Computed values

We ran HSE06 on tetragonal BaBeGeO$_{4}$ (I$\bar{4}$) and found that its calculated smallest direct gap is 5.93 eV.

We ran r²SCAN on CsLuSn2O6 (P63/mcm) and found that its V/N is 19.8 Å³/atom.

We ran r²SCAN on Fe3Ru4Ge (Im-3m) and found that its V/N is 13.1 Å³/atom.

We ran r²SCAN+rVV10 on orthorhombic TaC$_{2}$O$_{4}$ (Fmmm) and found that its V/N is 15.2 Å³/atom.

We ran HSE06 on tetragonal PaON (P4/nmm) and found that its calculated bandgap energy is 2.91 eV.

When tetragonal BaIr$_{2}$P$_{2}$ (I4/mmm) is calculated with r²SCAN, the ρ$_{calc}$ is 9.70 g/cm^3, the formation energy with respect to competing phases is 28 meV per atom, the cohesive energy is 5.59 eV atom⁻¹ and the DOS at the Fermi level is 0.49 per eV per atom.

In the lab, Li3Sb (Fm-3m) shows a smallest direct gap of 3.1 eV (film, optical). When α-Li$_{3}$Sb is calculated with HSE06, the calculated smallest direct gap is 2.43 eV.

We ran r²SCAN+rVV10 on monoclinic Bi$_{2}$HgO$_{4}$ (C2/m) and found that its V/N is 16.4 Å³/atom.

We ran PBEsol on cubic MgRh$_{2}$Si (Fm$\bar{3}$m) and found that its ρ$_{calc}$ is 8.19 g/cm^3 and its DOS at the Fermi level is 0.26 per eV per atom.

We ran r²SCAN on monoclinic La$_{2}$ZnSnO$_{6}$ (P2$_{1}$/c) and found that its net magnetization is 0.00 μ_B/atom.

When Na6CdTe4 (P63mc) is calculated with r²SCAN+rVV10, the largest squared coupling factor of the longitudinal thickness mode is 4.9 %, the d$_{33}$,max is 21.9 pC/N, the maximum longitudinal piezoelectric stress coefficient is 0.34 C m⁻², the largest thin-film transverse piezoelectric coefficient e31,f is 0.33 C m⁻², the maximum piezoelectric voltage constant g$_{33}$ is 218.7 mV m/N and the max. harvester FoM e$_{31}$,f²/ε is 1.1 GPa.

When monoclinic AgAuI$_{2}$Cl$_{2}$ (C2/c) is calculated with r²SCAN+D4, the minimum splitting between the top two valence bands near the VBM is 0.10 eV, the effective hole mass m$_{h}$* along the direction of smallest mass is 1.39 m0, the hole effective mass in the heaviest direction is 9.47 m0, the vertical energy spacing from the valence band edge to the next band below is 0.40 eV and the mean in-plane effective mass of electrons m$_{e}$* is 1.81 m0.